Calculated properties

GGA-PBEsol run on beta-elemental tin (space group I41/amd, No. 141), biaxially strained by +2.4% in the (001) plane, cell otherwise fixed finished: phonon-limited resistivity at 300 K = 12 μΩ cm; vs experimental value: unstrained Sn (β (white tin), tetragonal, I41/amd): resistivity = 11.5 μΩ cm (293 K)
GGA-PBEsol run on Ga2AlN3 (space group P3m1, No. 156), (0001) plane strained biaxially by +1% finished: elastic constant C13 = 79.12 GPa, elastic constant C33 = 387.9 GPa, elastic constant C44 = 95.25 GPa, energy relative to the unstrained cell = 2.849 meV/atom, mean in-plane stress, positive in tension = 4.329 GPa, Poisson's ratio (Hill average) = 0.250
r²SCAN run on C15 LaPt2 (space group Fd-3m, No. 227) finished: electron-phonon coupling constant λ = 0.210, electrons' mean free path at 300 K = 10.01 nm
GGA-PBEsol run on TiAgGa2 (space group P-6m2, No. 187) finished: bulk modulus = 114 GPa
GGA-PBE run on oldhamite (calcium monosulfide), external pressure of 1 GPa finished: elastic constant C44 = 33.81 GPa, Poisson's ratio (Hill average) = 0.227, longitudinal speed of sound in a polycrystal = 6.651 km/s, transverse speed of sound in a polycrystal = 3.955 km/s, elastic Debye temperature = 459.2 K
revPBE run on 9R elemental lithium, strained +3.38% in shear between [11-20] and [0001] finished: density of states within about 0.2 eV of the Fermi level = 0.498 states/eV per atom, mean Fermi velocity = 7.801 10⁵ m/s
PET-OMAD-S (machine-learned potential) run on rock-salt zirconium(III) nitride finished: formation energy = -2.0 eV per atom; vs experimental value: formation enthalpy = -87 kcal/mol, or -1.89 eV/atom (298 K)
DFT-LDA run on antiperovskite Ca3NSb finished: lowest optical phonon at the zone centre (negative if imaginary) = 116.4 cm⁻¹
DFT-LDA run on B2 PdCu (remark: doubtful) finished: density of states within about 0.2 eV of the Fermi level = 0.732 states/eV per atom
PW91 run on WGeSi (space group Fdd2, No. 43) finished: density of states within about 0.2 eV of the Fermi level = 0.380 states/eV per atom
SCAN run on HfSiC2 (space group P-4m2, No. 115), -3% uniaxial deformation along [100] finished: energy relative to the unstrained cell = 11.60 meV/atom, uniaxial stress, positive in tension = -9.431 GPa
r²SCAN run on calcite-type ScBO3 (space group R-3c) finished: volume = 10 Å³ per atom; vs experimental value: volume = 9.93 Å³/atom (diffraction)
GGA-PBE run on VZr2CN2 (space group P3m1, No. 156) finished: density of states within about 0.2 eV of the Fermi level = 0.419 states/eV per atom
GGA-PBEsol run on RuCu2Al (space group Fm-3m, No. 225) finished: volume = 13 Å³ per atom
GGA-PBEsol run on rock-salt magnesium monosulfide (space group Fm-3m, No. 225), strained +4.5% in shear between [110] and [001] finished: mean distance to the nearest neighbour = 2.591 Å, shortest distance from Mg to its first shell of neighbours = 2.591 Å, longest distance from Mg to its first shell of neighbours = 2.591 Å
SevenNet-l3i5 (machine-learned potential) run on NaInSe2 (space group R-3m, No. 166), biaxially strained by -3.6% in the (0001) plane, cell otherwise fixed finished: energy relative to the unstrained cell = 23.96 meV/atom, mean in-plane stress, positive in tension = -4.690 GPa
GGA-PBEsol run on cubic gallium(III) antimonide, (001) plane strained biaxially by -1.2% finished: bulk modulus = 55 GPa; vs experimental value: unstrained GaSb (zincblende, F-43m): bulk modulus = 56 GPa
DFT-LDA run on NaN3 (space group R-3m) finished: hole mass (harmonic mean over directions) = 2.010 m_e, elastic constant C11 = 42.56 GPa, elastic constant C12 = 18.95 GPa, elastic constant C13 = 28.92 GPa, elastic constant C33 = 121.9 GPa
GGA-PBE run on zinc-blende ZnS finished: shear modulus (Hill average) = 32.91 GPa, Young's modulus (Hill average) = 85.09 GPa, elastic constant C11 = 95.33 GPa, elastic constant C12 = 54.99 GPa, elastic constant C44 = 45.69 GPa; vs experimental value: shear modulus = 32.3 GPa (sphalerite), Young's modulus = 74.5 GPa (zinc blende), C11 = 102 GPa (cubic), C12 = 65.3 GPa (zincblende, 300 K), C44 = 43.6 GPa (sphalerite, single crystal, 298 K)
PET-OMAD-S (machine-learned potential) run on tetragonal silicon(IV) sulfide finished: volume = 22 Å³ per atom; vs experimental value: volume = 21.34 Å³/atom (diffraction)
PET-OMAD-S (machine-learned potential) run on theta-tantalum(III) nitride finished: volume = 11 Å³ per atom; vs experimental value: volume = 10.78 Å³/atom (diffraction)
r²SCAN run on Al2PAs (space group P-4m2, No. 115), (001) plane strained biaxially by -1% finished: calculated band gap = 1.5 eV
GGA-PBEsol run on fcc platinum, (001) plane strained biaxially by +1.5% finished: resistivity from phonons at 300 K (in the basal plane) = 8.581 μΩ cm, resistivity from phonons at 300 K (along c) = 8.848 μΩ cm, electron-phonon coupling constant λ = 0.583, electrons' mean free path at 300 K = 5.557 nm; vs experimental value: unstrained Pt (Fm-3m): resistivity = 11 μΩ cm (bulk), electron–phonon coupling constant = 0.6 (empirical, from tunnelling, Tc and specific heat); unstrained Pt (face-centered cubic, Fm-3m): resistivity = 10.6 μΩ cm
GGA-PBEsol run on rock-salt tantalum(IV) carbide (space group Fm-3m, No. 225), external pressure of 10 GPa finished: volume = 11 Å³ per atom; vs experimental value: TaC (Fm-3m) at ambient pressure: volume = 11.04 Å³/atom (diffraction)